Formation energy: theory against experiment

RbClO4 (Pnma)
- calculated, r2SCAN+rVV10: -0.783 eV/atom
- calculated, DFT (r2SCAN): -0.742 eV/atom
- calculated, hybrid DFT (HSE06): -0.64 eV/atom
- measured: -437.2 kJ/mol, or -0.7552 eV/atom (formation enthalpy, 298.15 K, evaluated thermochemical table)

AlB2-type NbB2 (P6/mmm)
- calculated, DFT (PBE): -0.732 eV/atom
- calculated, DFT-LDA: -0.8 eV/atom
- calculated, DFT (r2SCAN): -0.756 eV/atom
- measured: -255.9 kJ/mol, or -0.8841 eV/atom (formation enthalpy, 298 K, fluorine bomb calorimetry)
- measured: -181 kJ/mol, or -0.625 eV/atom (formation enthalpy, 298 K, direct synthesis calorimetry)
- measured: -59 kcal/mol, or -0.853 eV/atom (formation enthalpy, 298 K)

SnBr4 (P21/c)
- calculated, r2SCAN+rVV10: -0.744 eV/atom
- measured: -377.4 kJ/mol, or -0.7823 eV/atom (formation enthalpy, 298 K)
- measured: -90.2 kcal/mol, or -0.782 eV/atom (formation enthalpy, 298 K)

rutile NbO2 (P42/mnm)
- calculated, DFT (PBEsol): -2.648 eV/atom
- calculated, DFT (r2SCAN): -2.742 eV/atom
- calculated, DFT-LDA: -2.962 eV/atom
- measured: -797 kJ/mol, or -2.75 eV/atom (formation enthalpy, rutile type)
- measured: -190.9 kcal/mol, or -2.759 eV/atom (formation enthalpy, tetragonal, TiO2 type, 298 K)